Simulation summary

Task: estimate the GAM result for Nb2PtS6 (space group C2/m, monoclinic) (ε_biax = +2.4% in the (001) plane).
Answer: near-Fermi-level density of states (DOS, window half-width ≈ 0.2 eV) 0.131 states/eV per atom

Q: What does PET-OMat-S (machine-learned potential) give for Au5Cu4Ge2Sb (space group P3m1)?
A: The elastic stiffness coefficient c11 is 71.87 GPa, the elastic stiffness coefficient c12 is 150.3 GPa, the elastic stiffness coefficient c13 is 84.40 GPa, the elastic stiffness coefficient c33 is 92.35 GPa and the elastic stiffness coefficient c44 is 1.79 GPa.

Task: estimate the r2SCAN result for CoCu2HfSe4 (space group I-42m, tetragonal).
Answer: V/N 22.5 Å^3/atom

Q: What does SCAN+rVV10 give for AlCu2O2Se2Y (space group P4mm, tetragonal) (remark: doubtful: it includes the strain energy of another functional's geometry)?
A: The formation energy from the elements is -1.74 eV atom⁻¹.

Task: estimate the PBEsol+D3(BJ) result for CdO4SnZn2 (space group P2/m, monoclinic).
Answer: theoretical band gap 0.00 eV

Q: What does PBEsol give for Fe2MnNb3 (space group P4/mmm, tetragonal)?
A: The reflectance R at λ = 589 nm is 61.77 % and the refractive index n (λ = 193 nm) is 0.829.

Task: estimate the r2SCAN result for Ba5O14V5 (space group P-3m1, trigonal) (ε_biax = +1.5% in the (0001) plane).
Answer: lattice constant a 5.861 Å, lattice parameter c 11.95 Å, crystal density 5.444 g/cm^3, average nearest-neighbor distance ⟨dNN⟩ 2.041 Å, shortest O–neighbor distance in the first coordination shell 1.698 Å and longest center-to-vertex distance in the O coordination polyhedron 2.014 Å
As measured, unstrained Ba5O14V5 (P-3m1) has a = 5.78, c = 11.897 Å (powder, Guinier XRD).

Q: What does r2SCAN+D3(BJ) give for HP1-silicon disulfide (uniaxially strained by -1.2% along [001])?
A: The harmonic mean of the directional hole effective masses is 1.417 m₀, the total energy per atom referenced to zero strain is 0.612 meV/atom and the uniaxial tensile stress (negative in compression) is -0.672 GPa.

Q: What does r2SCAN give for Cu2Ga2HfZr (space group P-6m2, hexagonal) (uniaxially strained by -1% along [0001])?
A: The theoretical band gap is 0.00 eV.

Task: estimate the PBEsol result for V3GeN (space group Cmcm) (+1.2% biaxial strain in the (001) plane).
Answer: near-Fermi-level density of states (DOS, window half-width ≈ 0.2 eV) 0.776 states/eV per atom, total energy per atom referenced to zero strain 2.938 meV/atom and direction-averaged in-plane stress σip (positive for tension) 3.254 GPa

Task: estimate the r2SCAN result for Al3NiRu (space group Cmmm, orthorhombic).
Answer: formation energy from the elements -0.61 eV atom⁻¹

Q: What does LDA (VWN) give for Ti2Te3 (space group R-3) (+3% biaxial strain in the (10-10) plane)?
A: The near-Fermi-level density of states (DOS, window half-width ≈ 0.2 eV) is 0.852 states/eV per atom.

Task: estimate the r2SCAN result for Cd5Mg2STe6 (space group Cm, monoclinic) (uniaxially strained by +1% along [010]).
Answer: longest center-to-vertex distance in the Cd coordination polyhedron 2.853 Å and average lateral strain -0.344 %

Task: estimate the HSE12 result for B2CRh2Y (space group I4/mmm, tetragonal) (remark: without LO-TO splitting).
Answer: ω_max(Γ) 1291 cm-1

Q: What does HSE06 give for La2YScO6 (space group P21/c) (-0.8% biaxial strain in the (001) plane)?
A: The theoretical smallest valence-to-conduction band gap at the same k-point is 6.248 eV, the total energy per atom referenced to zero strain is 1.747 meV/atom and the direction-averaged in-plane stress σip (positive for tension) is -2.289 GPa.

Task: estimate the PBEsol result for Au4Co3IrTe8 (space group R-3m, rhombohedral) (remark: without LO-TO splitting).
Answer: ω_max(Γ) 265 cm-1

Task: estimate the LDA result for Cr3Mn2Nb2Ru (space group Pmmm, orthorhombic) (remark: doubtful).
Answer: near-Fermi-level density of states (DOS, window half-width ≈ 0.2 eV) 0.771 states/eV per atom, spin polarization P close to the Fermi level 39.30 % and largest local magnetic moment (spin contribution) 2.600 Bohr magnetons

Task: estimate the MACE-MPA-0+D3(BJ) (machine-learned potential) result for B1 yttrium nitride (remark: without LO-TO splitting).
Answer: ω_max(Γ) 220 cm-1

Q: What does PBEsol give for CoTa (space group P4/nmm, tetragonal)?
A: The V/N is 13.9 Å^3/atom.

Task: estimate the SevenNet-0 (machine-learned potential) result for Al7Cu2Nb2Ta (space group Cm, monoclinic).
Answer: V/N 15.5 Å^3/atom

Q: What does r2SCAN give for GeKRhS4 (space group Imma, orthorhombic)?
A: The electron effective mass is 0.86 m₀.

Q: What does rMS-RPBEl give for CaGaPb (space group P63/mmc)?
A: The V/N is 27.4 Å^3/atom.

Q: What does PBEsol give for MgPdY (space group P-62m, hexagonal)?
A: The formation energy from the elements is -0.67 eV atom⁻¹.

Q: What does HSE06 give for wurtzite gallium phosphide (space group P63mc, hexagonal)?
A: The lattice constant a is 3.849 Å, the lattice parameter c is 6.340 Å, the crystal density is 4.112 g/cm^3, the average nearest-neighbor distance ⟨dNN⟩ is 2.361 Å, the shortest P–neighbor distance in the first coordination shell is 2.361 Å and the longest center-to-vertex distance in the P coordination polyhedron is 2.372 Å.
Experimentally, GaP (F-43m) has a density of 4.13 g/cm³ (theoretical density). Experimentally, GaP (P63mc) has a = 3.839, c = 6.34 Å (nanostructure, powder X-ray diffraction).

Q: What does r2SCAN give for AgCr2Se4 (space group Fd-3m, cubic) (ferromagnetic alignment)?
A: The total magnetic moment per atom is 0.76 μB/atom.

Q: What does MACE-MPA-0 (machine-learned potential) give for Al2MnSi (space group P63/mmc, hexagonal)?
A: The elastic stiffness coefficient c44 is 73.76 GPa, the Poisson's ratio (Voigt–Reuss–Hill average) is 0.297, the aggregate compressional wave velocity VP is 7.325 km/s, the speed of sound (shear waves, polycrystal) is 3.934 km/s and the Debye characteristic temperature from elastic data is 550.6 K.

Q: What does r2SCAN+rVV10 give for GeS2Sc2Te2 (space group Imm2, orthorhombic) (uniaxially strained by -0.75% along [010])?
A: The total energy per atom referenced to zero strain is 0.644 meV/atom and the uniaxial tensile stress (negative in compression) is -1.134 GPa.

Q: What does r2SCAN give for an atomically thin sheet of titanium disulfide (under an in-plane biaxial strain of +1%)?
A: The total energy per atom referenced to zero strain is 1.736 meV/atom and the mean in-plane 2D stress (positive = tensile) is 1.005 N/m.

Q: What does r2SCAN+D3(BJ) give for In2SSe (space group P21/m, monoclinic) (remark: doubtful)?
A: The Poisson's ratio (Voigt–Reuss–Hill average) is 0.269.

Q: What does r2SCAN give for Ag4Bi3Cd4Sb (space group I4mm, tetragonal)?
A: The V/N is 24.1 Å^3/atom.

Q: What does HSEsol give for V2MoSe4Te2 (space group P-6m2)?
A: The largest local magnetic moment (spin contribution) is 1.327 Bohr magnetons.

Q: What does r2SCAN give for AgAuFrKTe2 (space group P3m1, trigonal)?
A: The formation energy from the elements is -0.76 eV atom⁻¹.